DFT results

With MACE-MPA-0 (machine-learned potential), we obtain for ZnCuZrSc (P4mm) a shear modulus (Hill average) of 40.44 GPa, a Young's modulus (Hill average) of 104.6 GPa, an elastic constant C11 of 115.9 GPa, an elastic constant C12 of 62.34 GPa, an elastic constant C13 of 71.46 GPa and an elastic constant C33 of 118.4 GPa.
Calculations on BaFCl (P4/nmm) with GW (G0W0@HSE06) yield a calculated band gap of 8.5 eV.
With GW (G0W0@r2SCAN), we obtain for Sr2Sb2O2S3 (C2/m) (+2.4% biaxial strain in the (001) plane, other dimensions held) a calculated band gap of 1.9 eV. Experiment gives unstrained Sr2Sb2O2S3 (P21/c) a band gap of 2.44 eV (powder, diffuse reflectance).
With PBEsol, we obtain for beta-platinic oxide (Pnnm) a bulk modulus of 230 GPa. In the lab, PtO2 (Pa-3) shows a bulk modulus of 314 GPa.
With HSE06, we obtain for Zn2YSrSi2 (P-3m1) a calculated band gap of 0.0 eV.
Calculations on AuInS2 (R-3m) with PBEsol (remark: doubtful) yield a mean electronic relative permittivity of 7.839 and a long-wavelength refractive index (mean over directions) of 2.800.
With PBEsol, we obtain for SrAuCuSi2 (F222) a density of states within about 0.4 eV of the Fermi level of 0.324 states/eV per atom.
With PET-OMat-S (machine-learned potential), we obtain for Zn2PdNiAs2 (P-4m2) (-1.5% uniaxial strain along [100]) an energy relative to the unstrained cell of 0.800 meV/atom and a uniaxial stress, positive in tension of -1.020 GPa.
Calculations on TaTlLiKSe4 (I222) with PBEsol yield a formation energy of -0.9 eV per atom.
Calculations on Mo4W5 (P-3m1) with PBEsol yield a density of states within about 0.2 eV of the Fermi level of 0.508 states/eV per atom.
Calculations on D03 Fe3Ge with PBEsol yield a net magnetic moment of 1.3 μB per atom. As measured, it has a saturation moment per atom of 1.323 μB (saturation magnetisation).
With PET-MAD-S 1.6 (machine-learned potential), we obtain for GeSi9C2 (Pmm2) (+2.4% uniaxial strain along [100], other dimensions held) (remark: without LO-TO splitting) a highest zone-center phonon frequency of 644 cm⁻¹.
Calculations on ZnMg3O4 (Pmmm) (at 16 GPa) with WC yield a calculated smallest direct gap of 4.123 eV.
Calculations on In3AgSb2Te2 (P-4m2) (+2% biaxial strain in the (001) plane) with PET-OMAD-S+D3(BJ) (machine-learned potential) yield an energy relative to the unstrained cell of 3.641 meV/atom and a mean in-plane stress, positive in tension of 0.804 GPa.
With PET-MAD-S 1.6+D3(BJ) (machine-learned potential), we obtain for MoZnN2 (P63/mmc) (+1.5% biaxial strain in the (10-10) plane) a lowest optical phonon at the zone centre (negative if imaginary) of 69.46 cm⁻¹.
With PBEsol, we obtain for V2YLaO8 (I-4m2) a lowest optical phonon at the zone centre (negative if imaginary) of 77.32 cm⁻¹, a mean electronic relative permittivity of 4.294, a long-wavelength refractive index (mean over directions) of 2.072 and a birefringence (extraordinary less ordinary index) of 0.217.
Calculations on MgCN2 (magnesium carbodiimide) (R-3m) (+1% uniaxial strain along [0001], other dimensions held) with DD-r2SCANH yield a calculated smallest direct gap of 7.262 eV.
Calculations on YTeI (Pmmn) with PET-OMAD-S+D3(BJ) (machine-learned potential) yield a bulk modulus of 28 GPa.
With PBEsol, we obtain for CdRbSbBr3Cl3 (P1) (-1.6% uniaxial strain along [100]) an energy relative to the unstrained cell of 0.331 meV/atom and a uniaxial stress, positive in tension of -0.195 GPa.
With r²SCAN, we obtain for KCN (potassium cyanide) (Pmmn) a static dielectric constant of 4. Experimentally, KCN (Fm-3m) has a static permittivity of 6.15 (298 K, at 2 MHz).
Calculations on InLaCN2O2 (P3m1) with RPA@r2SCAN yield a formation energy of -1.4 eV per atom.
With HISS+SOC, we obtain for CsK3AuCl3 (Pm-3m) (+3% biaxial strain in the (111) plane) a calculated smallest direct gap of 4.503 eV.
Calculations on SnSi2Ge3 (P3m1) (-0.5% biaxial strain in the (0001) plane) with PET-OMat-S (machine-learned potential) yield a volume of 24 Å³ per atom.
Calculations on SnMn2Si (Cmmm) with MACE-MPA-0 (machine-learned potential) (remark: doubtful: it relaxed to a cell whose proportions differ from the given one's by over 8%) yield a volume of 15 Å³ per atom.
Calculations on In2ZnLa3 (P4/mmm) with MS-B86bl yield a volume of 29 Å³ per atom.
Calculations on PbHgTe2 (Pmn21) (at 1 GPa) with HISS yield a volume of 33 Å³ per atom.
With OFR2, we obtain for CaHf2Pt3 (P4/mmm) a density of states within about 0.2 eV of the Fermi level of 0.582 states/eV per atom.
Calculations on Pd2GeO6 (C2/m) with r2SCAN+rVV10 yield a mean electron effective mass of 0.97 electron masses.
With PBEsol, we obtain for KAsF4 (C2) (+0.75% biaxial strain in the (001) plane) a volume of 17 Å³ per atom.
Calculations on Ca4YScTe6 (C2/m) with PBEsol (remark: without LO-TO splitting) yield a highest zone-center phonon frequency of 203 cm⁻¹.
With r²SCAN, we obtain for L12 Zn3Nb an electron-phonon coupling constant λ of 0.187 and an electrons' mean free path at 300 K of 13.80 nm.
With GFN1-xTB (tight binding), we obtain for In2AlP2As (P3m1) (remark: without LO-TO splitting) a highest zone-center phonon frequency of 409 cm⁻¹.